| Compound | Symmetry | Functional | Formation energy [eV per atom] | experimental value |
|---|---|---|---|---|
| trigonal Ba₂LaNi | #164 | r²SCAN | -0.09 | - |
| triclinic NbOBr₂ | #2 | r2SCAN+D4 | -1.79 | - |
| orthorhombic Li₂IrPt | #44 | r²SCAN | -0.44 | - |
| wurtzite GaSb | #186 | HSE06+D3 | -0.17 | GaSb (F-43m): formation enthalpy = -41.9 kJ/mol |
| SrAs | P-6m2 | r2SCAN+rVV10 | -1.27 | - |
| hexagonal NaSrAs | #189 | r²SCAN | -1.07 | - |
| rhombohedral CaSi(BO₃)₂ | #148 | r²SCAN | -2.90 | - |
| trigonal PdTe₅Se₃ | #156 | r2SCAN+rVV10 | -0.10 | - |
| rhombohedral Ti₄MoC₄N | #166 | r²SCAN | -1.00 | - |
| tetragonal CsCa₂V₃O₁₀ | #123 | r²SCAN | -2.75 | - |
| cubic Li₆PtTe₂ | #225 | PBE | -0.51 | - |
| monoclinic HgGa₂Se₄ | #12 | HSE06+D3 | -0.52 | - |
| trigonal CaMgZnP₂ | #156 | HSE06 | -0.95 | - |
| LaPS | Pnma | r2SCAN+rVV10 | -1.92 | - |
| chalcopyrite MgSiP2 | I-42d | r²SCAN | -0.53 | - |
| trigonal Sr₃Cu₂Zn₂Sb₄ | #164 | r²SCAN | -0.73 | - |
| rhombohedral BaAg₂Au₂Sb₂ | #166 | r2SCAN+rVV10 | -0.34 | - |
| tetragonal Rb₄BaAs₂Se | #140 | r2SCAN+rVV10 | -0.92 | - |
| K2AgAlAs2 | Ibam | r2SCAN+rVV10 | -0.57 | - |
| W3SiP2 | Amm2 | r²SCAN | -0.31 | - |
| orthorhombic CdIBr | #31 | HSE06+D3 | -0.80 | - |
| tetragonal NaBa₂AgO₄ | #139 | r2SCAN+rVV10 | -1.94 | - |
| ThCoP | I41md | PBE | -1.15 | - |
| ThS | Fm-3m | r2SCAN+rVV10 | -2.08 | formation enthalpy = -395.4 kJ/mol (298.15 K) |
| cubic RbTl₃I₄ | #221 | r2SCAN+rVV10 | -0.95 | - |
| Ti2CCl2 | P-3m1 | r2SCAN+rVV10 | -1.66 | - |
| tetragonal TaNb₄Te₄ | #87 | r²SCAN | -0.43 | - |
| trigonal K₂C₆Te | #164 | r2SCAN+rVV10 | -0.27 | - |
| Ba2ZnMoO6 | P-3m1 | HSE06 | -2.22 | - |
| monoclinic In₄GeSiS₄ | #11 | HSE06 | -0.50 | - |
| monoclinic NbVO₅ | #9 | r²SCAN | -2.70 | - |
| orthorhombic RbLiCoH₅ | #47 | r²SCAN | -0.21 | - |